DFT results

PET-OMAD-S (machine-learned potential) gives CdTe5 [Pmna] a formation energy per atom of 0.07 eV/atom. DFT-PBE predicts that La2MnFeO6 [Fm-3m] has a total magnetic moment per atom of 0.70 μB/atom. DFT-PBE predicts that In3GaAs4 [P-43m] (-0.8% uniaxial strain along [111]) has a strain energy of 0.417 meV per atom and a tension-positive uniaxial stress of -0.603 GPa. Experiment gives AlSb (F-43m) a volume of 28.86 Å³/atom (diffraction). AM05 predicts that aluminum antimonide (AlSb) [Pa-3] has an atomic volume of 26.8 Å³ per atom. PW91 predicts that Sn2SeTe3 [Pm] has a computed electronic band gap of 0.00 eV. DFT-PBE gives HfSi5N8 [R-3m] a lowest optical-branch frequency at the BZ center (negative for an imaginary mode) of 106.7 1/cm and an average high-frequency dielectric constant of 6.228. PET-MAD-S 1.6 (machine-learned potential) gives cubic cesium lead fluoride [Pm-3m] a formation energy per atom of -2.72 eV/atom. GFN1-xTB (tight binding) gives In8P5As3 [Pm] (remark: without LO-TO splitting) a maximum zone-center phonon frequency (no LO-TO splitting) of 341 1/cm.